Computed values

As measured, unstrained HfB2 (P6/mmm) has a volume of 9.90 Å³/atom (diffraction).
Task: estimate the r2SCAN result for hexagonal HfB2 (+3% uniaxial strain along [1-100]).
Answer: atomic volume 10.1 Å³ per atom

Task: estimate the MACE-MPA-0 (machine-learned potential) result for FeCo2Ni2 (space group R3m).
Answer: lowest optical phonon frequency at Γ (imaginary shown as negative) 80.54 cm-1

Task: estimate the rSCAN result for orthorhombic CoVO4 (space group Cmmm, no. 65) (remark: doubtful).
Answer: DOS near EF (about ±0.2 eV) 0.375 states/eV per atom

In the lab, unstrained ZnSnO3 (R3c) shows a band gap of 3.4 eV.
Q: What does HSE06 give for LiNbO3-type ZnSnO3 (space group R3c, no. 161) (+1.2% uniaxial strain along [1-100])?
A: The computed bandgap energy is 3.10 eV.

Q: What does r2SCAN give for SrAg6Si2 (space group P4/mmm)?
A: The bulk modulus B0 is 87 GPa.

Task: estimate the PBEsol result for monoclinic ordered Ge0.125Si0.875 (space group Cm, no. 8) (-1.6% biaxial strain in the (010) plane).
Answer: energy relative to the unstrained structure 6.656 meV per atom and half-trace of the in-plane stress tensor (compression negative) -3.286 GPa

Q: What does r2SCAN give for monoclinic Ag9Zn2 (space group C2/m, no. 12)?
A: The ⟨d⟩ from the Ag site to its 12 NNs is 2.872 angstrom.

Q: What does PBEsol give for rhombohedral Ba4O3 (space group R-3m, no. 166)?
A: The atomic volume is 25.1 Å³ per atom.